DFT results

Hg3ZnSe2Te2 (space group Cm), (010) surface, 8.7 Å film / DFT (PBEsol) / mean nearest-neighbor separation 2.564 Å / z_max − z_min of the slab's atomic positions 7.340 Å / minimum interatomic distance 2.392 Å
SbBN2 (space group P3m1, No. 156), substitutional C impurity at the N site (site 4 of 4), 1-in-16 replacement / rev-vdW-DF2 / lattice parameter a 2.871 Å / c-axis lattice parameter 14.83 Å / average bond length at the dopant site (3 nearest neighbors) 1.697 Å / relative variation of the volume per atom -0.606 %
cubic GeTe / MACE-MPA-0 (machine-learned potential) / V/N 27.1 Å³/atom [observed: volume = 27.27 Å³/atom (diffraction)]
scandium indium gallium nitride Sc3InGaN5 (space group Cm, No. 8), neutral vacancy on the N sublattice (next to 1 Ga and 5 Sc), supercell size: 30 atoms, reference: pure elements / DFT (PBEsol) / E_f 3.54 eV
In2GaN3 (space group P3m1), neutral N vacancy (site 5 of 6), 36-atom cell, from the pure elements / PET-OMat-S (machine-learned potential) / E_f 0.91 eV
Ti2N (space group R-3m), (11-20) surface, 6.0 Å film / DFT (PBEsol) / workfunction 3.29 eV
hafnium vanadium sulfide HfVS4 (space group P2/m, No. 10) / PBE+D3(BJ) / heat of formation -1.27 eV atom⁻¹
ordered Hf0.75Ti0.25N (space group Pm-3m, No. 221), neutral Ti-on-Hf antisite defect, supercell size: 32 atoms, reference: pure elements / DFT (PBE) (remark: doubtful) / E_f 0.11 eV
PdSeS (010) surface (space group Pca21, No. 29), d_slab = 17.1 Å / optB88-vdW (remark: doubtful: it includes the strain energy of another functional's geometry) / surface energy 0.83 J/m2
sodium chloride NaCl, substitutional S impurity at the Cl site, 1-in-16 replacement / DFT (r2SCAN) / lattice parameter a 5.599 Å / average bond length at the dopant site (6 nearest neighbors) 2.837 Å / relative variation of the volume per atom 0.726 %
ScGaInAlO6 (space group Cm, No. 8) / MACE-MPA-0 (machine-learned potential) / heat of formation -2.64 eV atom⁻¹
barium nitride Ba2N (space group R-3m, No. 166) / DFT (PBEsol) (remark: doubtful) / heat of formation -0.48 eV atom⁻¹
Pt3Ge2 (space group Cmcm) / DFT (PBE) / V/N 16.6 Å³/atom [observed: Pt3Ge2 (Pnma): volume = 15.83 Å³/atom (diffraction)]
tantalum silicide Ta2Si (space group I4/mcm, No. 140), (101) face, d_slab = 9.8 Å / DFT (r2SCAN) (remark: doubtful: it includes the strain energy of another functional's geometry) / surface energy 2.75 J/m2
ordered MgTe0.25Se0.75 (space group P-43m, No. 215), neutral vacancy on the Mg sublattice, 32-atom simulation cell / DFT (PBEsol) / net spin magnetization integrated over the cell 2.002 μB / largest local magnetic moment (spin contribution) 0.306 μB
CdZnO2 (space group Pmn21), neutral Zn vacancy, 32-atom cell / hybrid DFT (HSE06) / calculated largest energy gap near the Fermi level 1.167 eV / calculated energy gap between occupied and unoccupied states 0.108 eV / net spin magnetization integrated over the cell 2 μB / largest local magnetic moment (spin contribution) 0.505 μB
Ge2SbGaTe5 (space group P3m1, No. 156), substitutional Mg impurity at the Ga site, 1-in-4 replacement / DFT-LDA / density of states within about 0.4 eV of the Fermi energy 0.327 states/eV per atom
Al3PAs2 (space group Imm2, No. 44), neutral P interstitial, supercell size: 54 atoms, reference: pure elements / DFT (r2SCAN) (remark: doubtful) / E_f 3.51 eV
3R-GaSe, freestanding sheet, N = 2 layers / WC / conduction band minimum below the vacuum level 3.93 eV [observed: GaSe (phase not stated): electron affinity = 3.35 eV]
WMo3SSe7 (space group P3m1, No. 156), substitutional I impurity at the Se site (site 1 of 7), 1-in-21 replacement / PET-OMat-S+D3(BJ) (machine-learned potential) / substitutional energy 0.97 eV
AlIn2Ga2P3As2 (space group Cm, No. 8) / PET-OMat-S (machine-learned potential) / incompressibility 63 GPa
ordered Hf0.75Zr0.25N (space group Pmmm, No. 47) / rev-vdW-DF2 / density of states within about 0.4 eV of the Fermi energy 0.294 states/eV per atom
ordered Si0.5Ge0.5 (11-20) surface (space group P-3m1, No. 164), 5.9 Å layer with hydrogen surface passivation / DFT (PBE) / conduction band minimum below the vacuum level 3.15 eV
Na2HgSI (space group P4/mmm, No. 123) / DFT (r2SCAN) (remark: doubtful: the cell and its end members may not have kept one structure) / Na3SI–Hg3SI mixing energy (Pm-3m endmembers as reference) -61.27 meV/atom
La-Th-Ir-Cd compound LaTh2Ir3Cd3 (space group Amm2, No. 38) / DFT (r2SCAN) / D_calc 12.37 g/cc / mean nearest-neighbor separation 2.872 Å / lattice parameter a 4.072 Å / unit-cell parameter b 13.32 Å / c-axis lattice parameter 7.513 Å / average distance between Th and its 11 nearest neighbours 3.226 Å
ordered In0.25Ga0.75Te (space group P3m1, No. 156), substitutional Si impurity at the Ga site (site 1 of 6), 16.7% Si doping / PBE+D3 / calculated energy gap between occupied and unoccupied states 0.000 eV
Si7C (space group P-4m2, No. 115), substitutional O impurity at the C site, 1-in-4 replacement / DFT (PBEsol) / lattice parameter a 3.686 Å / c-axis lattice parameter 10.23 Å / average bond length at the dopant site (4 nearest neighbors) 2.327 Å / relative variation of the volume per atom 0.380 %
HfZrSe4, sheet / DFT (r2SCAN) / ionisation energy 5.82 eV
beta-Si3N4 (0001) surface (space group P63/m, No. 176), d_slab = 5.9 Å / DFT (PBE) / conduction band minimum below the vacuum level 3.91 eV [observed: Si3N4 (amorphous): electron affinity = 2.1 eV]
Si3C (space group P-4m2, No. 115), substitutional As impurity at the Si site (next to 4 Si), +1.2% (001) epitaxial strain, dopant fraction 1/24 / GFN1-xTB (tight binding) / density of states within about 0.4 eV of the Fermi energy 0.129 states/eV per atom
ordered Sn0.5Ge0.5O2 (001) surface (space group I41/a, No. 88), d_slab = 10.7 Å / DFT (r2SCAN) / ionisation energy 8.19 eV
TiMoN2 (space group P-3m1), neutral Ti-on-Mo antisite, 36-atom cell, from the pure elements / PET-OMAD-S (machine-learned potential) / E_f -2.20 eV